When unstrained MoP2 (orthorhombic Cmc21) is measured, the band gap is 0 eV (metallic, no gap). Calculations on molybdenum phosphide (MoP$_2$) (Cmc2$_1$) (under +2.25% shear between [001] and [010]) with GGA-PBEsol yield a computed band gap of 0.00 eV.
With HSE, we obtain for intermetallic Hf$_2$Co$_3$Al (R$\bar{3}$m) a computed band gap of 0.00 eV.
As measured, unstrained AuIn2 (Fm-3m) has a band gap of 0 eV (a metal, no gap). Calculations on AuIn2 (Fm-3m) (-0.5% biaxial strain in the (110) plane) with r²SCAN yield a computed band gap of 0.00 eV.
Calculations on Sc3Ni2Zn (P4/mmm) (+2.4% biaxial strain in the (100) plane) with PBEsol+DMFT yield a computed band gap of 0.00 eV.
Calculations on Pb$_4$HgSSe$_4$ (R3m) with TASK yield a computed band gap of 1.29 eV.
With HSE, we obtain for Cd$_3$In$_2$GaP$_3$Se$_3$ (Cm) (pressure: 3 GPa) a computed band gap of 1.64 eV.
With MVS, we obtain for intermetallic Pd$_5$Ag$_3$ (Cmmm) a computed band gap of 0.00 eV.
With HSE06+D3(BJ), we obtain for ZrOHI (R$\bar{3}$m) (pressure: 8 GPa) a computed band gap of 3.03 eV.
With HSE, we obtain for barium gold germanide (BaAuGe) (P6$_3$/mmc) a computed band gap of 0.00 eV.
Calculations on W$_3$TiC$_2$Si$_2$ (P3m1) with WC yield a computed band gap of 0.00 eV.
With GGA-PBEsol, we obtain for intermetallic Mg$_2$LiNi (P4/mmm) a computed band gap of 0.00 eV.
With mBJ, we obtain for zinc aluminum tin nitride (ZnAl$_2$SnN$_4$) (I$\bar{4}$) (at the lattice parameters of ZnGa$_2$SnN$_4$) a computed band gap of 2.51 eV.
With HSE, we obtain for intermetallic NiCu (Pmmn) a computed band gap of 0.00 eV.
With PBEsol+D3(BJ), we obtain for MgCd3S4 (P3m1) (-1.5% uniaxial strain along [0001]) a computed band gap of 1.71 eV.
Calculations on YSc2AlN4 (R-3m) (at 9 GPa) with revM11 yield a computed band gap of 6.69 eV.
Calculations on In$_4$AsN$_3$ (Pm$\bar{3}$m) with HSE yield a computed band gap of 0.00 eV.